Simulation summary

ZrSeTe (P3m1, #156) by PBE+D3(BJ) → near-Fermi-level density of states (DOS, window half-width ≈ 0.2 eV) 0.257 states/eV per atom, avg. Fermi velocity v_F 4.229 10⁵ m/s
pyrite-type OsS2 (Pa-3) by PBE → a 5.661 Å [experiment: a = 5.619 Å (diffraction)]
BiSb3Te6 (Pm, #6), 2D form, 1 layer by LDA (remark: doubtful: it includes the strain energy of another functional's geometry) → formation enthalpy -0.1 eV atom⁻¹
NaCl-type LuBi(001) surface, 15.3 Å film by WC → work function Φ 3.9 eV
CuPt-ordered InP0.5As0.5(11-20) surface, 8.5 Å film by PBEsol → ionization energy 5.1 eV
ordered Ge0.25Si0.75O2 (C2, #5), nitrogen-on-oxygen substitution (NO) (site 2 of 4), 12.5% N by PBE → a 7.323 Å, unit-cell parameter b 7.331 Å, c-axis lattice parameter 7.037 Å, average of the 2 shortest interatomic distances from the doping site 1.781 Å, change in cell volume per atom 2.408 %
TiO2 (Pnma), (010) surface, 3.8 Å film by RPBE → CBM depth below vacuum 4.1 eV [experiment: TiO2 (rutile, P42/mnm): electron affinity = 4 eV (single crystal, derived from Au barrier height, assuming effective mass 9 m0, Au Schottky barrier)]
milotaite (PdSbSe), neutral palladium-on-selenium antisite (PdSe), 24-atom cell, from the pure elements by PET-OMat-S (machine-learned potential) → energy of formation 0.9 eV
Sn3Ge5S3Se5 (Pm) by HSE06@PBE → theoretical energy gap 1.0 eV
ordered Zr0.5Ti0.5O2(001) surface (P2/c, #13), 10.2 Å film by PBE+U → CBM depth below vacuum 3.5 eV
In2AlP3 (I-4m2, #119) by SevenNet-0 (machine-learned potential) → formation enthalpy -0.4 eV atom⁻¹
ordered GaTe0.25Se0.25S0.5 (P3m1, #156), neutral interstitial hydrogen atom (H_{i}), 32-atom cell, from the pure elements by LDA → energy of formation 1.6 eV
Ga2BiSbTe6, 2D form by PBE → mean NN distance 2.791 Å, thickness between the outermost atoms 8.008 Å, a 4.191 Å, unit-cell parameter b 7.318 Å, average distance from Bi to its 6 nearest neighbors 3.173 Å, average distance from Ga to its 6 nearest neighbors 3.079 Å
YScAl2O6 (R3, #146) by HSE06 → theoretical largest energy gap near the Fermi level 6.393 eV, theoretical ε(lowest unoccupied) − ε(highest occupied) 6.393 eV
monoclinic HfO2 (P21/c), (010) surface, 5.2 Å film by HSE06@PBE → CBM depth below vacuum 1.6 eV [experiment: HfO2 (phase not stated): electron affinity = 2.5 eV]
α-cristobalite SiO2 (P43212), (001) surface, 5.3 Å film by LDA (remark: doubtful: it includes the strain energy of another functional's geometry) → surface energy per unit area 2.2 J m⁻² [experiment: SiO2 (amorphous): mean surface energy = 0.27 J/m² (surface enthalpy)]
MoSiC2 (R3m, #160), neutral interstitial oxygen atom (O_{i}), 28-atom cell by PBE (remark: doubtful: the average over energy may be far from the value at the Fermi level itself, and can even change the other way) → near-Fermi-level density of states (DOS, window half-width ≈ 0.4 eV) 0.440 states/eV per atom
GaNbO4(100) surface (C2/m, #12), 6.0 Å film by HSE06@PBE → theoretical minimum direct band gap 5.719 eV
Sc3Y2N5 (I4/mmm, #139), neutral missing scandium atom (VSc) (site 2 of 2), 50-atom cell, from the pure elements by PBE → energy of formation 8.4 eV
FeCo3 (P4/mmm, #123), nickel-on-cobalt substitution (NiCo) (next to 12 Co), 1 in 24 by r²SCAN → a 2.468 Å, c-axis lattice parameter 7.279 Å, average of the 12 shortest interatomic distances from the doping site 2.457 Å, change in cell volume per atom -0.027 %
MgZnTe2 (Pmn21), (100) surface, 6.7 Å film by PW91 → surface energy per unit area 0.3 J m⁻²
Y2ScAl2InN6 (C2/m) by PBEsol → harmonic mean of the directional hole effective masses 0.365 m_0, formation energy referenced to the C2/m phases of Y2Sc3InN6 and Y2Al3InN6 49.76 meV/atom
LaOI (P4/nmm, #129), 2D form, 2 layers by revPBE+D3(BJ) → theoretical energy gap 3.4 eV [experiment: bulk LaOI (P4/nmm): band gap = 4.82 eV (powder, diffuse reflectance)]
Nb2Mo2Se3S3 (Pm) by LAK → near-Fermi-level density of states (DOS, window half-width ≈ 0.4 eV) 0.354 states/eV per atom
PbSnOF2(100) surface (Pmmn, #59), 11.9 Å film by PBE+D3 → CBM depth below vacuum 3.4 eV
FeSb2(010) surface (Pnnm, #58), 9.8 Å film by PBE → total magnetic moment per atom 0.5 μB per atom
AgNO2 (Imm2), sheet, 3 layers by r²SCAN+D3(BJ) → mean NN distance 1.483 Å, thickness between the outermost atoms 8.936 Å, mean spacing of neighbouring layers 3.344 Å
romarchite (SnO), 2D form, 3 layers by LDA → cleavage energy 0.5 J m⁻²
NaLiCdSiO4 (Pmm2, #25) by MACE-MPA-0 (machine-learned potential) → V/N 11 Å³/atom
GeSb2Te4(10-11) surface (R-3m, #166), 7.3 Å film by PBE (remark: doubtful: it includes the strain energy of another functional's geometry) → surface energy per unit area 0.2 J m⁻²
ordered ScIn0.5Ga0.5O3 (R3, #146) by HSE03 → theoretical largest energy gap near the Fermi level 5.234 eV, theoretical ε(lowest unoccupied) − ε(highest occupied) 5.234 eV
CuInSSe (P3m1), (11-20) surface, 6.0 Å film by WC → CBM depth below vacuum 4.6 eV